Calculated properties

crystal	space group	system	lab value	method	result
CuZn2GaS4	I-42m	-	volume = 19.03 Å³/atom (299 K, diffraction)	r2SCAN, at 300 K with vibrations	equilibrium volume at 300 K (r2SCAN + phonons) 19.26 Å^3/atom
HgIn₂O₄	Fd-3m	-	-	r²SCAN	E_f -1.42 eV per atom
Cd₂MnTe₃	P3m1	-	-	r2SCAN+rVV10	modulus of rigidity (G) 13 GPa; E-modulus 35 GPa
defect chalcopyrite CdGa2S4	I-4	temperature: 300	-	Boltzmann equation in r2SCAN	avg. lattice thermal conductivity (LTC) at 300 K with the r2SCAN meta-GGA 7.58 W/(m K); lattice contribution to the thermal conductivity along the least conducting axis at 300 K, calculated by solving the BTE with the r²SCAN functional 7.47 W/(m K); highest-to-lowest directional ratio of lattice thermal conductivity κl at 300 K obtained by solving the BTE with r2SCAN force constants 1.04; average frequency-normalised phonon linewidth at 300 K (Boltzmann transport, r2SCAN) 1.00 %; wave-like tunneling fraction of the lattice thermal conductivity at 300 K from the Boltzmann transport equation with r2SCAN 1.00 %
Ba₈In₈O₁₉	Cm	-	-	HSE06	calculated E_gap 2.57 eV
NaCr₃O₈	C2/m	-	-	r2SCAN+U with the gap of HSE06, with independent particles	film extinction coefficient at 248 nm 1.09; n_film(248 nm) 2.56
AlPO₄	I-4	-	AlPO4 (phase not stated): optical gap = 8.1 eV	HSE06	calculated E_gap 7.79 eV
InGaO2	Pbca	-	-	r²SCAN	calculated E_gap 0.90 eV
Y₃RuCu₂	P-3m1	-	-	r²SCAN	net spin moment 0.00 μB/atom
La₃Sb₂S	Fddd	-	-	r2SCAN+rVV10	cell volume per atom 31.5 Å^3/atom
Y2Mo2C3	C2/m	-	-	linear response in r2SCAN	electron-phonon coupling strength 0.18
Sr₂CuGa₃	P6/mmm	-	-	r²SCAN	net spin moment 0.00 μB/atom
Mn₃Co₂₀B₆	Fm-3m	-	-	phonons alone in PBEsol, with the spins held in order, at 300 K	phonon-limited electrical resistivity at 300 K 138.71 micro-ohm cm
Y₂VO₅	C2/c	-	-	r2SCAN+U	cell volume per atom 14.0 Å^3/atom
Y₆As₅	C2/m	-	-	PBEsol	calculated density 5.41 g/cm³; energy above the convex hull of competing phases 12 meV/atom; DOS(EF) 0.26 per eV per atom
GdBiTe₃	R3m	-	-	HSE06	calculated Eg (direct) 1.42 eV
Ba₃Zn₂As₄	C2/m	-	-	r2SCAN+rVV10	modulus of rigidity (G) 29 GPa; E-modulus 72 GPa
Si2TeSe	Pm	wavelength: 633, thickness: 10	-	PBEsol	average 400–700 nm optical absorption per particle volume for a small spherical nanoparticle in water 11.6 μm² per μm³; average 700–1350 nm optical absorption per particle volume for a small spherical nanoparticle in water 1.9 μm² per μm³; average interband ε2 from 800 to 2500 nm 80.1
Mn4Fe2Ga3	C2/m	(310) surface	-	r²SCAN	vacuum work function 4.51 eV
La₄Bi₃Te	I4/mmm	(100) facet	-	PBEsol	vacuum work function 3.42 eV
Hf₅O₂	C2/c	-	-	HSE06, intrinsic part, bands filled at 300 K	HSE06 SHC -367 ħ/e S/cm; collinear spin Hall conductivity from HSE06 with spins parallel to the spin current 240 ħ/e S/cm
InAl₂P₃	Cc	(33-1) facet	-	r²SCAN	surface energy 0.93 J m-2
Cu₂MgSiTeSe₃	Cm	-	-	HSE06	calculated Eg (direct) 1.78 eV
CrGeO4	I41md	-	-	r²SCAN	net spin moment 0.33 μB/atom
Zr₄CuO₂	Cmcm	-	-	anisotropic Eliashberg theory in r2SCAN	r2SCAN superconducting critical temperature from the anisotropic Eliashberg equations 2.1 K
NaMgSb	P4/nmm	-	-	r²SCAN	compression modulus 29 GPa
LaRhSn	P-62m	-	-	derived from Eliashberg theory (on r2SCAN's linear response, with PBEsol's spin-orbit correction)	depairing current density Jd of the defect-free crystal 36.97 MA/cm²
Lu₂(CN₂)₃	R-3c	-	-	HSE06	calculated Eg (direct) 5.53 eV; calculated electronic band gap Eg with SOC included 5.42 eV; calculated density 4.60 g/cm³; energy above the convex hull of competing phases -133 meV/atom
Ti₂Sn₃	Cmce	-	-	r2SCAN+rVV10	cell volume per atom 20.7 Å^3/atom
CaFeOSe	Pnma	-	CaFeOSe (polar orthorhombic layered polymorph (Cmc21)): band gap = 2.11 eV (powder, diffuse reflectance UV-visible spectroscopy)	r2SCANh	calculated Eg (direct) 2.67 eV; calculated density 4.19 g/cm³; energy above the convex hull of competing phases 4 meV/atom
Co2Ga2Ge	P-3m1	-	-	r2SCAN, from the Fermi surface	direction-averaged plasma frequency 4.71 eV
TiSn₂O₆	P4₂/mnm	-	-	Boltzmann equation in r2SCAN	wave-like tunneling fraction of the lattice thermal conductivity at 300 K from the Boltzmann transport equation with r2SCAN 2.85 %; highest-to-lowest directional ratio of lattice thermal conductivity κl at 300 K obtained by solving the BTE with r2SCAN force constants 1.20; lowest directional κL at 300 K (r2SCAN) 17.6 W/(m K); average frequency-normalised phonon linewidth at 300 K (Boltzmann transport, r2SCAN) 1.43 %; average κL at 300 K (BTE, r2SCAN) 18.81 W/(m K)